First-principles data

ordered Ba1.5Sr0.5NF [#8] | HSE06 | bulk modulus calculated with the HSE06 hybrid functional 49.6 GPa | shear modulus (HSE06) 22 GPa | Young's modulus E from the HSE06 hybrid functional 58 GPa
AgCuCdSiS4 [#82] | HSE06+D3 | bulk modulus calculated with the HSE06 hybrid functional 77 GPa | shear modulus (HSE06) 23 GPa | Young's modulus E from the HSE06 hybrid functional 63 GPa | mean sound speed 2.529 km s⁻¹ | minimum single-crystal shear modulus G_min 14.8 GPa
Ba2SiTe4 [P21/m] | HSE06 | bulk modulus calculated with the HSE06 hybrid functional 21 GPa | shear modulus (HSE06) 9 GPa | Young's modulus E from the HSE06 hybrid functional 25 GPa
CuAlTe2 [#122] | HSE06+D3 | bulk modulus calculated with the HSE06 hybrid functional 61 GPa | shear modulus (HSE06) 26 GPa | Young's modulus E from the HSE06 hybrid functional 69 GPa | mean sound speed 2.461 km s⁻¹ | minimum single-crystal shear modulus G_min 16.3 GPa
CuIn3P2S2 [#115] | HSE06 | bulk modulus calculated with the HSE06 hybrid functional 68 GPa | shear modulus (HSE06) 31 GPa | Young's modulus E from the HSE06 hybrid functional 80 GPa
β-NiC2O4 | HSE06 | bulk modulus calculated with the HSE06 hybrid functional 58 GPa | shear modulus (HSE06) 42 GPa | Young's modulus E from the HSE06 hybrid functional 101 GPa
BaTe3 [#113] | HSE06 | bulk modulus calculated with the HSE06 hybrid functional 26 GPa | shear modulus (HSE06) 17 GPa | Young's modulus E from the HSE06 hybrid functional 43 GPa
CuFeO3 [R-3] | HSE06 | bulk modulus calculated with the HSE06 hybrid functional 214.6 GPa | shear modulus (HSE06) 99 GPa | Young's modulus E from the HSE06 hybrid functional 258 GPa
K2Cu(SO4)2·6H2O [P21/c] | HSE06 | bulk modulus calculated with the HSE06 hybrid functional 22 GPa | shear modulus (HSE06) 11 GPa | Young's modulus E from the HSE06 hybrid functional 29 GPa
Sr2CuTeO6 [I4/m] | HSE06 | bulk modulus calculated with the HSE06 hybrid functional 130.3 GPa | shear modulus (HSE06) 55 GPa | Young's modulus E from the HSE06 hybrid functional 145 GPa
NiO [#225] | HSE06 | bulk modulus calculated with the HSE06 hybrid functional 212 GPa | shear modulus (HSE06) 108 GPa | Young's modulus E from the HSE06 hybrid functional 276 GPa [observed: bulk modulus = 199 GPa (powder, high-pressure X-ray diffraction), shear modulus = 90.8 GPa (at 298 K, from the elastic constants), Young's modulus = 220 GPa (298 K, fully dense)]
ordered In0.5GaAl0.5O3 [#2] | HSE06 | bulk modulus calculated with the HSE06 hybrid functional 170.1 GPa | shear modulus (HSE06) 79 GPa | Young's modulus E from the HSE06 hybrid functional 206 GPa
ScGa(BO3)2 [#148] | HSE06 | bulk modulus calculated with the HSE06 hybrid functional 192.9 GPa | shear modulus (HSE06) 100 GPa | Young's modulus E from the HSE06 hybrid functional 256 GPa
C14 ZrAl2 | HSE06 | bulk modulus calculated with the HSE06 hybrid functional 121 GPa | shear modulus (HSE06) 99 GPa | Young's modulus E from the HSE06 hybrid functional 233 GPa
V3BO6 [Pnma] | HSE06 | bulk modulus calculated with the HSE06 hybrid functional 201 GPa | shear modulus (HSE06) 105 GPa | Young's modulus E from the HSE06 hybrid functional 269 GPa
delafossite CuGaO2 [R-3m] | HSE06 | bulk modulus calculated with the HSE06 hybrid functional 170 GPa | shear modulus (HSE06) 63 GPa | Young's modulus E from the HSE06 hybrid functional 169 GPa [observed: bulk modulus = 202 GPa (delafossite, powder)]
double perovskite Ba2ScSbO6 | HSE06 | bulk modulus calculated with the HSE06 hybrid functional 154.6 GPa | shear modulus (HSE06) 100 GPa | Young's modulus E from the HSE06 hybrid functional 247 GPa
Ba2MgMoO6 [#225] | HSE06 | bulk modulus calculated with the HSE06 hybrid functional 133 GPa | shear modulus (HSE06) 80 GPa | Young's modulus E from the HSE06 hybrid functional 200 GPa
TmMgGa [#189] | HSE06 | bulk modulus calculated with the HSE06 hybrid functional 65 GPa | shear modulus (HSE06) 57 GPa | Young's modulus E from the HSE06 hybrid functional 133 GPa
In2Te2S [Imm2] | HSE06 | bulk modulus calculated with the HSE06 hybrid functional 17 GPa | shear modulus (HSE06) 11 GPa | Young's modulus E from the HSE06 hybrid functional 28 GPa
AgCuS [#62] | HSE06+D3 | bulk modulus calculated with the HSE06 hybrid functional 52 GPa | shear modulus (HSE06) 23 GPa | Young's modulus E from the HSE06 hybrid functional 59 GPa | mean sound speed 2.038 km s⁻¹ | minimum single-crystal shear modulus G_min 12.3 GPa
zircon-type ScVO4 [#141] | HSE06 | bulk modulus calculated with the HSE06 hybrid functional 164 GPa | shear modulus (HSE06) 42 GPa | Young's modulus E from the HSE06 hybrid functional 117 GPa [observed: bulk modulus = 178 GPa (zircon, 300 K, high-pressure powder XRD)]
LuSb3O9 [#11] | HSE06 | bulk modulus calculated with the HSE06 hybrid functional 159 GPa | shear modulus (HSE06) 94 GPa | Young's modulus E from the HSE06 hybrid functional 235 GPa
CaCrO4 [#141] | HSE06 | bulk modulus calculated with the HSE06 hybrid functional 72.9 GPa | shear modulus (HSE06) 30 GPa | Young's modulus E from the HSE06 hybrid functional 80 GPa [observed: bulk modulus = 103.7 GPa (powder, energy-dispersive X-ray diffraction in a diamond anvil cell)]